Calculated properties

Compound, Space group, System, measured, Theory, Remark, Result
AlB2, P6/mmm, "+2.4% uniaxial strain along [11-20], other dimensions held", -, MACE-MPA-0 (machine-learned potential), -, lowest Γ-point phonon frequency excluding acoustic modes (imaginary reported as negative) 224.9 cm⁻¹
MgZnSe2, R-3m, -1% biaxial strain in the (0001) plane, -, DFT-r2SCAN, -, average volume per atom 19.4 Å^3/atom
tetragonal Si2CGe, "I-42d, #122", "(001) biaxial strain, ε = -2.25%", -, DFT-HSE06, -, calculated band-gap energy 1.25 eV
TaNbMoP3, Cm, -, -, DFT-PBEsol, -, polycrystalline longitudinal sound velocity 6.805 km/s; polycrystalline transverse sound velocity 3.968 km/s; Debye temperature Θ_D from the average sound velocity 530.8 K
MAX-phase AlTi2N, -, shear strain of +3.38% between the [0001] and [11-20] directions, "unstrained AlTi2N (MAX phase, P63/mmc): band gap = 0 eV (a metal, no gap)", HSE12s, -, calculated band-gap energy 0.00 eV
Ga2BAlN3P, Pm, -, -, DFT-r2SCAN, -, lowest Γ-point phonon frequency excluding acoustic modes (imaginary reported as negative) 151.3 cm⁻¹
orthorhombic TaK3S2Se2, "Fmm2, #42", using the Rb3TaS2Se2 cell parameters, -, DFT-r2SCAN, -, lowest Γ-point phonon frequency excluding acoustic modes (imaginary reported as negative) 42.42 cm⁻¹; average electronic part of the relative permittivity 3.424; long-wavelength index of refraction (isotropic average) 1.850
orthorhombic MgSiN2, Pna21, -, "a = 5.271, b = 6.469, c = 4.984 Å (10 K, time-of-flight neutron powder diffraction, on the paper's own axes), density = 3.12 g/cm³ (X-ray density, X-ray powder diffraction)", DFT-r2SCAN, -, a-axis length 5.272 Å; b lattice parameter 6.453 Å; unit-cell edge length c 4.985 Å; density 3.149 g/cc; mean nearest-neighbor separation 1.822 Å
SnGe12Si3, P3m1, -, -, HISS, -, "calculated direct gap E_g,dir 0.465 eV"
trigonal ordered W0.5Mo0.5N, "P3m1, #156", -, -, DFT-PBEsol, -, a-axis length 2.904 Å; unit-cell edge length c 6.312 Å; density 11.09 g/cc; mean nearest-neighbor separation 1.978 Å
rhombohedral ordered GaP0.2Sb0.8, "R3m, #160", -, -, DFT-PBEsol, without LO-TO splitting, ω_max(Γ) 338 cm⁻¹
wurtzite-stannite CdCu2SiSe4, -, -, -, DFT-r2SCAN, -, lowest Γ-point phonon frequency excluding acoustic modes (imaginary reported as negative) 40.82 cm⁻¹